Simulation summary

Compound, Space group, System, Functional, Result, lab value
tetragonal LiCuHgBr4, I-4, -, hybrid DFT (HSE06), calculated least direct gap 2.10 eV, -
orthorhombic CuHgSeI, P2_12_12_1, -, HSE06+D3, calculated least direct gap 1.75 eV; density 7.38 g/cm³; energy above competing phases 1 meV/atom, -
tetragonal LiSrInP2, I-4m2, -, hybrid DFT (HSE06), calculated least direct gap 1.47 eV; density 4.13 g/cm³; energy above competing phases 93 meV/atom, -
α-calcium pentafluoroaluminate, C2/c, -, DFT-PBE, calculated least direct gap 7.17 eV, -
orthorhombic Rb2PbO2F2, Pbam, -, hybrid DFT (HSE06), calculated least direct gap 2.58 eV, -
orthorhombic Be(NH2)Br, P222_1, -, hybrid DFT (HSE06), calculated least direct gap 6.14 eV, -
tetragonal Ba3VO5, I4/mcm, -, r2SCAN+U, calculated least direct gap 1.09 eV, -
zinc-blende AlP, F-43m, no spin, DFT (r2SCAN), calculated least direct gap 3.91 eV, AlP (F-43m): smallest direct gap = 3.62 eV (experimental value from Madelung's handbook)
tetragonal NaLiAg2S2, P-4m2, -, hybrid DFT (HSE06), calculated least direct gap 1.42 eV; density 4.43 g/cm³, -
hexagonal barium titanium selenide, P6_3mc, -, hybrid DFT (HSE06), calculated least direct gap 0.09 eV, BaTiSe3 (P31c): band gap = 0.2 eV (lowest absorption edge in polarised infrared transmission)
MgHfO3, R-3, -, hybrid DFT (HSE06), calculated least direct gap 6.79 eV; density 7.25 g/cm³; energy above competing phases 55 meV/atom, -
monoclinic Li3Ni2SbO6, C2/m, -, DFT (r2SCAN), calculated least direct gap 3.20 eV, -
hexagonal CoInO3, P6_3mc, -, r2SCAN+U, calculated least direct gap 0.63 eV, -
RbKO, F-43m, -, hybrid DFT (HSE06), calculated least direct gap 3.41 eV; density 3.25 g/cm³; energy above competing phases 11 meV/atom, -
tetragonal Cu2PdCl4, P4/mcc, -, hybrid DFT (HSE06), calculated least direct gap 1.06 eV, -
Rb2GeTeO6, R3, -, hybrid DFT (HSE06), calculated least direct gap 4.76 eV, -
tetragonal (XeF5)(BF4), P4/n, -, r2SCAN+D4, calculated least direct gap 3.87 eV, -
orthorhombic K2NiAs2, Cmcm, -, PBE0, calculated least direct gap 2.14 eV; density 3.56 g/cm³, -
trigonal Li3MgCd2P3, P3m1, -, hybrid DFT (HSE06), calculated least direct gap 1.87 eV, -
cubic ZnPt(CN)6, Fm-3m, -, r2SCAN+rVV10, calculated least direct gap 5.58 eV, -
monoclinic Ba4BeHgAs4, C2/m, -, hybrid DFT (HSE06), calculated least direct gap 0.89 eV, -
AlB3O6, P-31m, -, hybrid DFT (HSE06), calculated least direct gap 8.13 eV, -
hexagonal LiScCl2, P6_3/mmc, -, hybrid DFT (HSE06), calculated least direct gap 1.44 eV, -
orthorhombic K2PtTe2, Immm, -, hybrid DFT (HSE06), calculated least direct gap 2.19 eV, -
hexagonal potassium yttrium carbonate, P-6, -, r2SCANh, calculated least direct gap 5.53 eV; density 2.91 g/cm³; energy above competing phases 49 meV/atom, -
hexagonal yttrium(III) iodide, P6_3/mmc, -, HSE06+D3, calculated least direct gap 2.40 eV; density 4.37 g/cm³; energy above competing phases 117 meV/atom, "YI3 (trigonal, R-3): density = 4.62 g/cm³"
Ca4IrO6, R-3c, -, hybrid DFT (HSE06), calculated least direct gap 1.39 eV; density 5.31 g/cm³, -
trigonal LiLu3O5, P-3, -, hybrid DFT (HSE06), calculated least direct gap 5.88 eV; density 8.74 g/cm³; energy above competing phases 63 meV/atom, -
monoclinic PdSeS, P2_1/c, -, hybrid DFT (HSE06), calculated least direct gap 1.26 eV, "PdSeS (alloy, Pbca): band gap = 0.65 eV"
orthorhombic La4N2S3, Pnnm, -, hybrid DFT (HSE06), calculated least direct gap 2.47 eV, -
monoclinic CsFeO2, C2/c, -, r2SCAN+rVV10, calculated least direct gap 2.29 eV, -
tetragonal Cs2CdI2Cl2, I4/mmm, -, HSEsol, calculated least direct gap 3.47 eV; calculated band gap with spin-orbit coupling 3.14 eV; density 4.41 g/cm³; energy above competing phases -5 meV/atom, -